## FeCo3Pt [P21/m], P = 12 GPa
r²SCAN results
remark: doubtful
spin polarization near the Fermi level: -56.91 %

## cubic Laves phase PuAl2
rMS-RPBEl results
remark: not the ground state
spin polarization near the Fermi level: 81.05 %
largest local magnetic moment (spin contribution): 5.298 μB

## Ti5Co4Al [P4/mmm], -3% equibiaxial strain in (110)
mBEEF results
spin polarization near the Fermi level: 44.22 %
largest local magnetic moment (spin contribution): 1.290 μB

## CrPt7 [Fm-3m]
OFR2 results
remark: doubtful
spin polarization near the Fermi level: 31.59 %

## Co6AlGaSi4 [P6/mmm]
HSE06 results
remark: doubtful
spin polarization near the Fermi level: -0.94 %

## CoMn [P4/mmm]
HSE06 results
spin polarization near the Fermi level: 5.79 %
largest local magnetic moment (spin contribution): 4.410 μB

## HfSnVS6 [P312]
r²SCAN+D3(BJ) results
spin polarization near the Fermi level: 96.18 %
largest local magnetic moment (spin contribution): 1.172 μB

## CeAu2Sn2 [I4/mmm]
HISS results
spin polarization near the Fermi level: -0.70 %

## Magnéli phase V9O17, -0.75% equibiaxial strain in (001)
r²SCAN-L results
spin polarization near the Fermi level: 97.38 %

## Ce2CuRuSi2 [P-4m2], +1.5% biaxial strain in the (001) plane, other dimensions held
PBEsol results
spin polarization near the Fermi level: 47.38 %
largest local magnetic moment (spin contribution): 0.527 μB
elastic strain energy: 4.232 meV per atom
mean in-plane stress (negative in compression): 2.316 GPa

## RuNi6Pd2 [Immm]
r²SCAN results
spin polarization near the Fermi level: -61.53 %

## RhCo2Cu2Al [Imm2]
r²SCAN+rVV10 results
spin polarization near the Fermi level: -53.15 %
largest local magnetic moment (spin contribution): 1.938 μB

## La3CeCu2O8 [Amm2]
r²SCAN results
spin polarization near the Fermi level: 35.21 %
largest local magnetic moment (spin contribution): 0.178 μB

## In3TiSn2O6 [C2/m], C2/m configuration, 67% heteroatomic pairs
BEEF-vdW results
remark: doubtful
spin polarization near the Fermi level: -1.75 %

## Hf2VAl [P4/mmm]
TASK results
spin polarization near the Fermi level: -69.19 %
largest local magnetic moment (spin contribution): 2.164 μB

## CaCrO2 [P4/mmm]
PBEsol results
remark: not the ground state; doubtful
spin polarization near the Fermi level: 49.53 %

## Y2FeAu [P4/mmm], -1.5% equibiaxial strain in (001)
r²SCAN results
spin polarization near the Fermi level: -24.58 %

## CoCuAs [P4/nmm]
HSE06 results
spin polarization near the Fermi level: 35.33 %
largest local magnetic moment (spin contribution): 1.822 μB

## EuIn2 [Imma]
PBEsol results
spin polarization near the Fermi level: 82.26 %
polycrystalline shear modulus in the Voigt-Reuss-Hill approximation: 25.30 GPa
polycrystalline Young's modulus (Hill): 63.79 GPa
maximum zone-centre vibrational frequency of the computational cell: 160.9 1/cm
largest local magnetic moment (spin contribution): 6.929 μB
Poisson's ratio (Voigt–Reuss–Hill average): 0.260

## MnCu4Hg5 [P4/mmm]
LDA results
remark: doubtful
spin polarization near the Fermi level: -21.75 %

## CoNi3 [P-6m2], +0.5% equibiaxial strain in (0001)
HSE06 results
spin polarization near the Fermi level: -55.95 %
largest local magnetic moment (spin contribution): 2.148 μB
measured: unstrained CoNi3 (alloy, Fm-3m): ordered moment 1.9 μB (for Co, neutron diffuse scattering)

## GdTe2 [P4/nmm], -1% uniaxial strain along [001]
HSE06 results
spin polarization near the Fermi level: 12.52 %
largest local magnetic moment (spin contribution): 6.891 μB

## BaV3O8 [C2/m], -1% equibiaxial strain in (001)
PBEsol results
spin polarization near the Fermi level: 78.57 %
largest local magnetic moment (spin contribution): 0.806 μB
elastic strain energy: 1.303 meV per atom
mean in-plane stress (negative in compression): -1.073 GPa

## Pd2Co3Pt2Ni [I-4m2], +1.5% biaxial strain in the (100) plane
r²SCAN results
spin polarization near the Fermi level: -64.63 %
largest local magnetic moment (spin contribution): 2.233 μB
mean in-plane stress (negative in compression): 1.289 GPa